Q: What does DFT-r2SCAN give for Y₆Si₂SbTe₃ [P1̄, No. 2]?
A: The lattice constant a is 4.278 Å, the cell parameter along the b axis is 8.690 Å and the unit-cell edge length c is 9.664 Å.

Task: estimate the DFT (LDA) result for a neutral nickel-on-silicon antisite defect in scandium nickel gallium silicide Sc₃NiGa₃Si₂ [P31m, No. 157] (27-atom cell, from the pure elements) (remark: doubtful: it includes the strain energy of another functional's geometry).
Answer: ΔE_f -0.01 eV

Q: What does DFT-r2SCAN give for the yttrium platinum copper germanide Y₂Pt₃CuGe₄ [C222, No. 21]?
A: The near-Fermi-level density of states (DOS, window half-width ≈ 0.4 eV) is 0.395 states/eV per atom.

Q: What does DFT-HSE06 give for the barium copper oxide BaCu₂O₂ [I4₁/amd, No. 141]?
A: The lattice constant a is 5.754 Å and the unit-cell edge length c is 10.05 Å.
Experimentally, it has a = 5.722, c = 10.064 Å (diffraction).

Q: What does DFT-PBEsol give for the (1 0 1) surface plane of Sr₃Mg₂ intermetallic [P4/mmm, No. 123] (12.3 Å film)?
A: The electron work function is 2.85 eV.

Task: estimate the DFT-HSE06 result for phosphorus at the nitrogen position in titanium rhodium nitride Ti₂RhN [R3̄m, No. 166] (1 in 7).
Answer: near-Fermi-level density of states (DOS, window half-width ≈ 0.4 eV) 0.486 states/eV per atom

Q: What does PET-OMat-S (machine-learned potential) give for Pb₃SnS₂Se₂ [P4/mmm, No. 123]?
A: The VRH shear modulus G is 23.67 GPa, the isotropic Young's modulus in the Voigt–Reuss–Hill (VRH) scheme is 61.17 GPa, the stiffness matrix element C11 is 79.68 GPa, the stiffness matrix element C12 is 52.64 GPa, the stiffness matrix element C13 is 14.98 GPa and the stiffness matrix element C33 is 117.2 GPa.

Task: estimate the DFT-r2SCAN result for the tantalum tungsten molybdenum silicide Ta₂W₂MoSi₁₀ [Fmm2, No. 42].
Answer: near-Fermi-level density of states (DOS, window half-width ≈ 0.4 eV) 0.205 states/eV per atom

Task: estimate the DFT-PBEsol result for the (100) surface of LaIrAuGa2 [P4/nmm] (8.6 Å film).
Answer: near-Fermi-level density of states (DOS, window half-width ≈ 0.2 eV) 0.562 states/eV per atom

Task: estimate the DFT (LDA) result for the (110) surface of CuZn3Ga [Cmcm] (8.1 Å film) (remark: doubtful: it includes the strain energy of another functional's geometry).
Answer: γ_surf 1.22 J m-2

Q: What does DFT-r2SCAN give for neutral hydrogen at an interstitial site in BaCu₂GeS₄ [P3₁21, No. 152] (24-atom cell)?
A: The total spin magnetic moment of the cell is 1 μB and the maximum spin magnetic moment on a single atom is 0.191 μB.

Q: What does HSEsol give for Fe2Co3Ir7 [Cmmm]?
A: The calculated band gap is 0.00 eV.

Task: estimate the MS1 result for a neutral Pt vacancy in Zr2PtPdAl2 [P-6m2] (36-atom cell).
Answer: near-Fermi-level density of states (DOS, window half-width ≈ 0.4 eV) 0.587 states/eV per atom

Task: estimate the DFT-r2SCAN result for the lanthanum gold sulfide LaAuS₂ [Pnnm, No. 58].
Answer: lattice constant a 6.271 Å, cell parameter along the b axis 7.373 Å and unit-cell edge length c 4.453 Å

Q: What does DFT-r2SCAN give for La₄Ag₃Sn intermetallic [I4/mmm, No. 139]?
A: The lattice constant a is 5.445 Å and the unit-cell edge length c is 15.51 Å.

Task: estimate the MACE-MPA-0+D3(BJ) (machine-learned potential) result for ScSb₅Se₃Te₆ [Cm, No. 8].
Answer: enthalpy of formation -0.40 eV per atom